DFT results

Na2ZnGeS4 (Pc)
functional: r2SCAN
magnetization M: 0.00 μB per atom

ordered GeSe0.5S0.5 (R3m)
functional: HSE06
computed band gap Eg: 0.47 eV
measured: GeSe0.5S0.5 (alloy, Pnma): band gap 1.38 eV (polarised absorption and photoreflectance)

spinel MgIn2S4
functional: r²SCAN+rVV10
atomic volume: 22.2 Å³ per atom
measured: volume 21.80 Å³/atom (diffraction)

tantalum selenide Ta2Se (P4/nmm)
functional: r²SCAN+rVV10, harmonic
frequency of the lowest-lying optic mode at the Brillouin-zone centre (r²SCAN, imaginary taken as negative): 43 cm⁻¹
max. phonon frequency at q = 0 (r2SCAN, without NAC): 217 cm⁻¹
r2SCAN minimum phonon frequency ω_min over cell-doubling modes (< 0 if imaginary): 18 cm⁻¹
wavenumber of the largest imaginary mode at the r²SCAN level (written as negative, 0 if absent): 0 cm⁻¹
highest frequency in the r²SCAN phonon dispersion: 217 cm⁻¹
mean vibrational frequency from the r²SCAN functional: 145 cm⁻¹

RbNi12CuZn9Sb2 (P4/mmm)
functional: r2SCAN
shear modulus: 42 GPa
E: 109 GPa

BaCu2GeSe2S2 (Ama2)
functional: r2SCAN
electronic contribution to the dielectric constant from r2SCAN: 7.28

Na2USiO6 (P42/m)
functional: HSE06
computed minimum direct band gap: 4.23 eV

titanium gallium germanide Ti2Ga5Ge (P-4m2)
functional: PBEsol
E_f: -0.42 eV/atom

Mn7Ni2Al7 (Pmm2), (122) surface, slab: large
functional: RPBE
hydrogen adsorption energy calculated with the RPBE functional: -0.64 eV
nitrogen adsorption energy calculated with the RPBE functional: -0.63 eV
DFT-RPBE ΔΔE_ads(H − N): -0.01 eV

NaNb9W4Se2 (P4/mmm)
functional: r2SCAN
magnetization M: 0.00 μB per atom

Ti6Ru7Be intermetallic (R-3), (21-34) facet
functional: r2SCAN
work function φ: 3.91 eV

Ni2GaBi intermetallic (P4/nmm)
functional: r2SCAN
compression modulus: 49 GPa